Simulation summary

Task: estimate the rev-vdW-DF2 result for Sb4NCl (P3m1).
Answer: heat of formation 0.15 eV atom⁻¹

Q: What does PBE give for Nb4Co4Si7 (I4/mmm)?
A: The maximum site-projected spin moment is 0.000 Bohr magnetons.

Task: estimate the PBE result for a two-dimensional crystal of bismuth chloride (uniaxial strain ε_yy = +1.6%, y in-plane and ⊥ shortest lattice vector).
Answer: energy relative to the unstrained structure 0.067 meV per atom and uniaxial stress as force per unit width (positive for tension) 0.125 N/m

Q: What does PBE+D3(BJ) give for CrO3 (Ama2) (-0.75% uniaxial strain along [001])?
A: The lattice constant a is 5.750 angstrom, the lattice parameter b is 8.504 angstrom, the unit cell dimension c is 4.747 angstrom, the crystal density is 2.862 g/cc, the average distance from each atom to its closest neighbor is 1.626 angstrom and the shortest O–X distance (X in the first shell) is 1.581 angstrom.
As measured, CrO3 (Ama2) has a = 5.743, b = 8.557, c = 4.789 Å (diffraction, on the paper's own axes). As measured, unstrained CrO3 (orthorhombic, Ama2) has a density of 2.81 g/cm³.

Q: What does LDA give for CsLiTaNbO6 (R3m)?
A: The volume per atom is 12.9 Å3/atom.

Q: What does PBEsol give for rock-salt scandium arsenide?
A: The volume per atom is 19.8 Å3/atom.
Experimentally, ScAs (Fm-3m) has a volume of 20.39 Å³/atom (diffraction).

Q: What does PBE0 give for TiSnBa2O6 (Fm-3m)?
A: The calculated min. direct gap is 5.049 eV.

Q: What does PW91 give for a two-dimensional crystal of TiSeTe (at the lattice parameters of HfSeTe) (remark: doubtful)?
A: The workfunction is 4.91 eV.